DFT results

Hg2TeSe (space group P-4m2); GGA-PBE; volume 33.8 Å³/atom
CuAu-type GaInP2; GFN1-xTB (tight binding); volume 24.1 Å³/atom
titanium monosilicide (TiSi) (space group Fm-3m); DFT-LDA; volume 15.6 Å³/atom
hexagonal nickel(II) selenide; GGA-PBEsol; volume 14.7 Å³/atom; vs experimental value: volume 15.55 Å³/atom (diffraction)
B2 PtAl (space group Pm-3m); GGA-PBEsol; volume 14.3 Å³/atom
rock-salt titanium mononitride (space group Fm-3m); GGA-PBE; volume 9.6 Å³/atom; vs experimental value: volume 9.49 Å³/atom (diffraction)
AlIn2N2Sb (space group I-4m2); DFT-LDA; volume 17.8 Å³/atom
zinc-blende CdTe (space group F-43m), -0.5% biaxial strain in the (001) plane; bond-order (force field); volume 33.9 Å³/atom; vs experimental value: unstrained CdTe (F-43m): volume 34.01 Å³/atom (diffraction)
Zn2STe (space group P-4m2), +1.5% biaxial strain in the (001) plane; GGA-PBEsol; volume 23.6 Å³/atom
cassiterite (stannic oxide); GGA-PBEsol; volume 12.2 Å³/atom; vs experimental value: volume 11.92 Å³/atom (diffraction)
SiGe (space group P-6m2), -3.6% biaxial strain in the (10-10) plane; WC; volume 20.3 Å³/atom
B2 OsTi (space group Pm-3m); r²SCAN; volume 14.6 Å³/atom; vs experimental value: volume 14.47 Å³/atom (diffraction)
ReW3 (space group P4_2/mmc); MACE-MPA-0 (machine-learned potential); volume 16.0 Å³/atom
zircon-type lutetium vanadate, at 6 GPa; GGA-PBEsol; volume 12.2 Å³/atom; vs experimental value: LuVO4 (I41/amd) at ambient pressure: volume 12.80 Å³/atom (298 K, diffraction)
NiAs-type VP (space group P63/mmc); PET-OMAD-S (machine-learned potential); volume 12.9 Å³/atom; vs experimental value: volume 13.62 Å³/atom (diffraction)
zinc-blende beryllium sulphide; GGA-PBEsol; volume 14.1 Å³/atom
AgAl (space group R-3m); GGA-PBE; volume 17.0 Å³/atom
elemental iron (Fe) (space group Fm-3m); SCAN (remark: doubtful); volume 9.8 Å³/atom; vs experimental value: volume 11.58 Å³/atom (diffraction)
cubic tripotassium bismuthide, at 1.5 GPa; DFT-LDA; volume 33.2 Å³/atom; vs experimental value: K3Bi (P63/mmc) at ambient pressure: volume 45.17 Å³/atom (diffraction)
B2 AuMg (space group Pm-3m); GGA-PBEsol; volume 17.3 Å³/atom; vs experimental value: volume 17.31 Å³/atom (diffraction)
Cs2IBr (space group P4/mmm); GGA-PBEsol; volume 42.4 Å³/atom
AlGa2ScN4 (space group Cmmm); PET-OMAD-S (machine-learned potential); volume 9.6 Å³/atom
L10 CuAu (space group P4/mmm); GGA-PBEsol; volume 14.2 Å³/atom; vs experimental value: volume 14.39 Å³/atom (diffraction)
B2 CaCd (space group Pm-3m); GGA-PBEsol; volume 26.8 Å³/atom